DFT results

Mg₃S₈Si₂Zn in R3̄m | r²SCAN | V/N: 19 A^3/atom
CMoNNb in R3m | RPA@r2SCAN | E_form: -0.5 eV per atom
GeMg₆O₈ in Fm3̄m | PBEsol | harmonic average of the effective mass of holes over crystal directions: 1.128 m₀ | GH: 106.4 GPa | Hill Young's modulus EH: 256.5 GPa | elastic modulus C11: 261.9 GPa | elastic modulus C12: 86.72 GPa
Al₂As₃In₂P in P3m1, (101̄0) biaxial strain, ε∥ = +2.4%, ε⊥ = 0 | PET-MAD-S 1.6 (machine-learned potential) | lowest optical-branch frequency at the BZ center (negative for an imaginary mode): 45.52 1/cm
AgHfNb in P4/nmm | SCAN | E_form: -0.1 eV per atom
CdI₆Pb₂ in C2/m | r2SCAN+rVV10 | lowest optical-branch frequency at the BZ center (negative for an imaginary mode): 15.70 1/cm
InMgRhTi in F4̄3m | PBEsol | harmonic average of the effective mass of holes over crystal directions: 0.936 m₀ | GH: 39.17 GPa | Hill Young's modulus EH: 106.8 GPa | elastic modulus C11: 151.6 GPa | elastic modulus C12: 120.3 GPa
orthorhombic Br₃CsPb, -1.6% strain applied along the [010] axis | PET-MAD-S 1.6 (machine-learned potential) | V/N: 38 A^3/atom; vs lab value: unstrained Br3CsPb (Pnma): volume 39.66 Å³/atom (293 K, diffraction)
CN in Pnnm, uniaxial [010] strain of +1%, laterally clamped | B3LYP | lowest optical-branch frequency at the BZ center (negative for an imaginary mode): 288.2 1/cm
Cu₂MgSi₂Y in P3̄m1 | MS-PBEl | N(E) within ~0.2 eV of EF: 0.351 states/eV per atom
rhombohedral BaO₃Ti in R3m | r2SCAN+rVV10 | V/N: 13 A^3/atom; vs lab value: volume 12.85 Å³/atom (diffraction)
S₂Ti in R3̄m | r2SCAN+D3(BJ)+SOC | V/N: 20 A^3/atom; vs lab value: S2Ti (C2/m): volume 39.12 Å³/atom (diffraction)
orthorhombic perovskite O₃SrZr in Pnma | r²SCAN (remark: without LO-TO splitting) | ω_max(Γ): 788 1/cm
AlAs₃Ga₄N₂ in C2, at 16 GPa | HISS (remark: without LO-TO splitting) | ω_max(Γ): 723 1/cm
B₃RbS₅ in P1 | PBEsol | bulk modulus K: 22 GPa
S₂Sb in P2₁ | r2SCAN+D3(BJ) | mean distance between the antimony site and the 3 closest atoms: 2.535 Å